Calculated properties

r2SCAN+SOC gives monoclinic CoCu5 (C2/m, No. 12) a net magnetic moment of 0.31 μB per atom.
PBEsol gives cubic CoGeMn2 (F-43m, No. 216) (remark: doubtful) a net magnetic moment of 0.75 μB per atom. In experiments on it, the saturation moment per atom is 0.7475 μB (polycrystal, 5 K, SQUID).
PBEsol predicts that monoclinic Fe3Ir2Ni3Pt4 (P2/m, No. 10) has a net magnetic moment of 1.15 μB per atom.
PBEsol predicts that rhombohedral FeMn2MoO6 (R3, No. 146) (remark: doubtful: the run may have ended in a false, metastable or unconverged electronic or spin state) has a net magnetic moment of 0.98 μB per atom.
AM05+SOC predicts that HfTi2Cr2N5 (R-3m) (remark: not the ground state) has a net magnetic moment of 0.47 μB per atom.
HSE06+D3(BJ) predicts that trigonal Hf2SSe7V2 (P3m1, No. 156) has a net magnetic moment of 0.17 μB per atom.
HSE06 gives trigonal Hg2Mn2SeTe3 (P3m1, No. 156) (constrained to the Hg2Zn2SeTe3 lattice) a net magnetic moment of 1.25 μB per atom.
HSE06 gives orthorhombic Co2FeNi5 (Cmmm, No. 65) a net magnetic moment of 1.33 μB per atom.
PBEsol gives Y2Co4SiGe (Amm2) (spins alternating (010) planes) a net magnetic moment of 0.00 μB per atom.
SCAN gives Fe3C (P6322) (-2.25% biaxial strain in the (0001) plane, other dimensions held) a net magnetic moment of 1.60 μB per atom. Experiment gives unstrained Fe3C (cementite, Pnma) a saturation moment per atom of 1.2 μB (291 K, average per Fe atom at 18 C).
r2SCAN gives tetragonal CoHfInTi (P4mm, No. 99) (+2% axial strain along [110] at fixed cross-section) a net magnetic moment of 0.37 μB per atom.
r2SCAN gives PtMnO2 (R-3m) a net magnetic moment of 0.97 μB per atom.
vdW-DF2 predicts that monoclinic FeSe5TeV2 (Cm, No. 8) has a net magnetic moment of 0.22 μB per atom.
r2SCAN+rVV10 predicts that triclinic Br12NiTa2 (P-1, No. 2) has a net magnetic moment of 0.13 μB per atom.
LDA predicts that Co4InSn2Sb (I4/mmm) (on the lattice of Ag4InSn2Sb) has a net magnetic moment of 0.44 μB per atom.
HSE06 gives Sc2Ru3Co (R-3m) (+1% uniaxial strain along [0001]) a net magnetic moment of 0.12 μB per atom.
WC gives hexagonal Fe6Ge6Hf (P6/mmm, No. 191) a net magnetic moment of 0.60 μB per atom.
HISS predicts that trigonal Cl6KLiMn (P312, No. 149) has a net magnetic moment of 0.33 μB per atom.
HSE06 predicts that orthorhombic Se6TlU2 (Immm, No. 71) ((001) biaxial strain, ε = +2.4%) (remark: doubtful: the cells may be in different spin or electronic states, so their differences needn't come from the stated change) has a net magnetic moment of 0.40 μB per atom.
r2SCAN gives Be5Fe (F-43m) (spins alternating (111) planes) a net magnetic moment of 0.00 μB per atom.
r2SCAN predicts that monoclinic Fe2Mn7O6 (C2/m, No. 12) (constrained to the Mn7Ga2O6 lattice) has a net magnetic moment of 2.17 μB per atom.
HISS predicts that orthorhombic O8U3 (Cmmm, No. 65) ((010) biaxial strain, ε = +0.75%) has a net magnetic moment of 0.18 μB per atom.
PBEsol predicts that hexagonal FeSbTi (P63mc, No. 186) has a net magnetic moment of 0.30 μB per atom.
r2SCAN gives rhombohedral C2Cr3N5Ti4 (R3m, No. 160) (constrained to the Hf4Cr3C2N5 lattice) a net magnetic moment of 0.57 μB per atom.